Calculated properties

Q: What does MACE-MPA-0 (machine-learned potential) give for Nb1 O10 Ta1 V2 (Pm) (remark: doubtful: it relaxed to a cell whose proportions differ from the given one's by over 8%)?
A: The V/N is 17 A^3/atom.

Task: estimate the PBE result for Bi2 Tl1 (P6/mmm).
Answer: V/N 33 A^3/atom

Q: What does PBEsol give for O6 Pb2 S1 Se1 (Pm)?
A: The V/N is 15 A^3/atom.

In experiments on O7 Ta1 Y3 (C2221), the volume is 13.17 Å³/atom (diffraction).
Q: What does PBEsol give for O7 Ta1 Y3 (Cmcm)?
A: The V/N is 13 A^3/atom.

Q: What does PBE+D3(BJ) give for Ga1 Ge2 Te2 Tl1 (R3m)?
A: The V/N is 30 A^3/atom.

Q: What does PBEsol give for N2 O1 Ti2 (Cmc2_1)?
A: The V/N is 16 A^3/atom.

Task: estimate the r²SCAN result for CsLaS2 (R-3m).
Answer: V/N 33 A^3/atom

Q: What does PBE give for Al2 Ga1 In1 N6 Sc2 (C2)?
A: The V/N is 11 A^3/atom.

Measurements on Ga2 S3 (Cc) find a volume of 21.34 Å³/atom (294 K, diffraction).
Task: estimate the r²SCAN result for Ga2 S3 (R-3).
Answer: V/N 19 A^3/atom

Experiment gives S2 Si1 (I-42d) a volume of 21.34 Å³/atom (diffraction).
Task: estimate the PBE+D3(BJ) result for S2 Si1 (P2_1/c).
Answer: V/N 22 A^3/atom

Q: What does MACE-MPA-0 (machine-learned potential) give for C1 Si10 Sn1 (Pm)?
A: The V/N is 20 A^3/atom.

Q: What does PBE give for Br1 Cd1 N1 Zn1 (R3m)?
A: The V/N is 18 A^3/atom.

Task: estimate the PBEsol result for Al3 Ga4 In1 Sb8 (Pm).
Answer: V/N 29 A^3/atom

In experiments on TaNO (C2/m), the volume is 13.51 Å³/atom (diffraction).
Task: estimate the MACE-MPA-0 (machine-learned potential) result for TaNO (C2/m).
Answer: V/N 14 A^3/atom

Task: estimate the PBEsol result for Ba1 S3 Se1 (P2_1/m).
Answer: V/N 26 A^3/atom

Experiment gives ScS (Fm-3m) a volume of 17.23 Å³/atom (diffraction).
Task: estimate the LDA result for rock-salt ScS (Fm-3m).
Answer: V/N 17 A^3/atom